Hf2SnSiO8 (Cmm2) by MACE-MPA-0 (machine-learned potential) => bulk modulus 205 GPa
moganite (silica) by GGA-PBEsol => calculated smallest direct gap 5.875 eV; vs observed: SiO2 (P42/mnm): optical gap 8.75 eV (single crystal, 290 K, optical absorption threshold)